Computed values

| Crystal | Space group | System | Functional | Remark | Result | lab value |
|---|---|---|---|---|---|---|
| NiAs-type chromium monoselenide | P6<sub>3</sub>/mmc, hexagonal | - | r2SCAN meta-GGA | not the ground state | net magnetization 2.00 μ_B/atom | - |
| tetragonal Co<sub>3</sub>Pt<sub>2</sub>Cu<sub>3</sub> | P-4m2, tetragonal | +1.5% uniaxial strain along [001] | DFT (PBEsol) | - | density of electronic states g(E) within roughly 0.2 eV on either side of the Fermi level 1.082 states/eV per atom; spin polarization around the Fermi energy -63.59 %; largest on-site spin moment 1.760 μB; E<sub>strain</sub> 1.008 meV/atom; uniaxial stress (tension positive) 2.214 GPa | - |
| orthorhombic V<sub>2</sub>GeO<sub>5</sub> | Cmc2<sub>1</sub>, orthorhombic | - | r2SCAN meta-GGA | - | largest on-site spin moment 1.820 μB | - |
| orthorhombic SnSi<sub>2</sub> | Imm2, orthorhombic | +1.12% shear strain between [010] and [001] | GFN1-xTB (tight binding) | - | E<sub>strain</sub> 0.369 meV/atom; τ<sub>shear</sub> 0.417 GPa | - |
| HfZrO4 | Pc | -2.4% uniaxial strain along [001] | HSE06 hybrid DFT | - | theoretical band gap E<sub>g</sub> 5.58 eV | - |
| monoclinic TiMoSe<sub>2</sub>Te<sub>2</sub> | Pm, monoclinic | at 1.5 GPa | r2SCAN+rVV10 | - | density of electronic states g(E) within roughly 0.4 eV on either side of the Fermi level 0.581 states/eV per atom | - |
| CdZnSe2 | P3m1 | - | AM05 | - | ΔE<sub>f</sub> -0.55 eV per atom | - |
| orthorhombic Pd<sub>3</sub>Ni<sub>3</sub>Si<sub>2</sub> | Pmmm, orthorhombic | - | BLYP | - | theoretical band gap E<sub>g</sub> 0.00 eV | - |
| tetragonal ordered Mg<sub>0.5</sub>Cd<sub>0.5</sub>Te | I-42d, tetragonal | - | optB88-vdW | - | theoretical band gap E<sub>g</sub> 1.42 eV | - |
| monoclinic ordered Ge<sub>1.5</sub>Si<sub>1.5</sub>N<sub>4</sub> | Pm, monoclinic | - | DFT (PBE) | doubtful: it includes the strain energy of another functional's geometry | ΔE<sub>f</sub> -0.47 eV per atom | - |
| trigonal ordered AlSe<sub>0.75</sub>S<sub>0.25</sub> | P3m1, trigonal | - | PET-OMAD-S+D3(BJ) (machine-learned potential) | - | volume 22.6 Å³/atom | - |
| anatase-type zirconium(IV) oxide | - | - | DFT-LDA | - | theoretical band gap E<sub>g</sub> 3.87 eV | ZrO2 (phase not stated): band gap = 5.8 eV (indirect) |
| BiSbGa2Te6 | - | sheet, +6% biaxial strain in its plane | GLLB-SC | - | directionally averaged hole effective mass (harmonic mean) 0.563 m0 | - |
| trigonal HfZrCN | P3m1, trigonal | - | PET-OMat-S (machine-learned potential) | - | lowest q = 0 optical phonon frequency ν<sub>opt</sub> (minus sign if imaginary) 159.6 cm^-1 | - |
| GeSi5 | C2/m | +2% uniaxial strain along [010] | DFT (PBE) | - | theoretical lowest direct band-gap energy E<sub>dir</sub> 0.631 eV | - |
| orthorhombic Ag<sub>3</sub>Sb | Pmmn, orthorhombic | +2% biaxial strain in the (010) plane | PET-MAD-S 1.6 (machine-learned potential) | - | volume 19.7 Å³/atom | unstrained Ag3Sb (Pmmn): volume = 19.03 Å³/atom (diffraction) |
| orthorhombic BaPbAsBr | Pmm2, orthorhombic | - | DFT (PBE) | doubtful: the gap is so narrow that the bands may be inverted | electron effective mass 0.68 m0 | - |
| tetragonal MgIn<sub>3</sub> | I4/mmm, tetragonal | - | MS2 | - | density of electronic states g(E) within roughly 0.2 eV on either side of the Fermi level 0.428 states/eV per atom; average Fermi velocity 12.37 10⁵ m/s | - |
| trigonal ordered Mg<sub>0.25</sub>Zn<sub>0.75</sub>S<sub>0.5</sub>Se<sub>0.5</sub> | P3m1, trigonal | - | r2SCAN meta-GGA | - | lowest q = 0 optical phonon frequency ν<sub>opt</sub> (minus sign if imaginary) 45.81 cm^-1 | - |
| tetragonal ordered Zr<sub>0.5</sub>Ti<sub>0.5</sub>S<sub>2</sub> | P4/nbm, tetragonal | - | DFT (PBE) | doubtful: the gap is so narrow that the bands may be inverted | directionally averaged hole effective mass (harmonic mean) 1.223 m0 | - |
| monoclinic Na<sub>2</sub>VAlO<sub>4</sub> | C2/m, monoclinic | no spin | revPBE | - | density of electronic states g(E) within roughly 0.4 eV on either side of the Fermi level 0.577 states/eV per atom | - |
| rock-salt CsCl | Fm-3m | - | r2SCAN meta-GGA | without LO-TO splitting | highest optical phonon frequency at Γ 103 cm^-1 | CsCl (Pm-3m): highest zone-centre phonon = 101 cm⁻¹ (film, far-infrared transmission) |
| hexagonal ordered Si<sub>0.5</sub>Sn<sub>0.5</sub> | P6<sub>3</sub>mc, hexagonal | at 2 GPa | GW (G0W0 from PBE) | - | theoretical lowest direct band-gap energy E<sub>dir</sub> 0.695 eV | - |
| germanium(II) selenide | - | free-standing 2D crystal, +3% biaxial strain in its plane | DFT (PBE) | - | E<sub>strain</sub> 9.949 meV/atom; mean in-plane stress (σ<sub>xx</sub> + σ<sub>yy</sub>)/2 (negative in compression) 1.279 N/m | - |
| InNbO4 | P-4m2 | at 4 GPa | DFT (PBEsol) | - | volume 10.9 Å³/atom | InNbO4 (P2/c) at ambient pressure: volume = 11.96 Å³/atom (diffraction) |
| Fe3Pt2 | P4/mmm | spins ferromagnetic | DFT (PBEsol) | - | theoretical band gap E<sub>g</sub> 0.00 eV | - |
| Bi2Te | P-3m1 | +0.75% biaxial strain in the (0001) plane | PBE+D3 | doubtful | density of electronic states g(E) within roughly 0.4 eV on either side of the Fermi level 0.563 states/eV per atom | - |
| B1 lanthanum monoarsenide | - | -3.6% biaxial strain in the (001) plane | DFT (PBE) | - | density 6.365 g cm⁻³; mean NN distance 2.985 Å; shortest As nearest-neighbour distance 2.985 Å; maximum distance from As to its first-shell neighbors 3.131 Å; (001) out-of-plane strain 1.117 % | - |
| CoBrCl | - | free-standing 2D crystal, +1.5% biaxial strain in its plane | r2SCAN meta-GGA | - | lowest q = 0 optical phonon frequency ν<sub>opt</sub> (minus sign if imaginary) 79.66 cm^-1 | - |
| orthorhombic Zn<sub>3</sub>Al<sub>2</sub>Ge<sub>3</sub>N<sub>8</sub> | Cmm2, orthorhombic | at 7.5 GPa | DFT (PBEsol) | doubtful | density of electronic states g(E) within roughly 0.4 eV on either side of the Fermi level 0.022 states/eV per atom | - |
| MgB2HfO6 | R-3 | - | DFT (PBEsol) | - | ε(0) 11.6 | - |
| monoclinic TiVO<sub>4</sub> | Cm, monoclinic | - | r2SCAN meta-GGA | - | largest on-site spin moment 1.036 μB | - |